Computed values

HfTa5SnSb (Pmm2); r²SCAN; formation energy: -0.12 eV per atom
Mn2ZnAl2Si2 (I4/mmm); r²SCAN; formation energy: -0.21 eV per atom
Na4HgSb2 (R-3m); HSE06 with spin-orbit coupling; excess of the least direct gap over the band gap by HSE06 with spin-orbit coupling: 0.24 eV; narrowing of HSE06's band gap by spin-orbit coupling: 0.21 eV
Mg2TiO4 (Imma); HSE; calculated band gap: 5.22 eV
PdPt3Se4 (Cmmm); r2SCAN+rVV10; shear modulus: 20.6 GPa; Young's modulus: 58.4 GPa
CaMg2AsP (P3m1); r2SCAN+rVV10; density: 2.91 g/cm³; energy above competing phases: 4 meV/atom; cohesive energy: 3.63 eV/atom
Cs2Co3Se4 (Ibam); r²SCAN; density: 5.04 g/cm³; energy above competing phases: -53 meV/atom; cohesive energy: 3.60 eV/atom
Co5Pd4H (I4/mmm), double counting: fixed, kelvin: 600; PBEsol+DMFT at 600 K with a fixed double counting; magnetic ions' share of the states at the poorer edge of the gap by DMFT, taken as 0 if there is no gap or a wide band sets it: 0.0 %; mean lasting moment of the Co atoms by DMFT: 1.5 μB
LiBO2 (P-4m2); HSE; calculated band gap: 8.35 eV [experiment: LiBO2 (P21/c): optical gap 7.56 eV (vacuum-UV transmission cutoff)]
LiUN2 (I4_1/amd); r²SCAN; formation energy: -1.43 eV per atom
LiCo4Be2B (I4/mmm); r²SCAN; net magnetic moment: 0.57 μB per atom
NaVAs (P4/nmm); r2SCAN+rVV10; density: 4.34 g/cm³; energy above competing phases: 24 meV/atom; cohesive energy: 3.61 eV/atom; states at Fermi level: 0.02 per eV per atom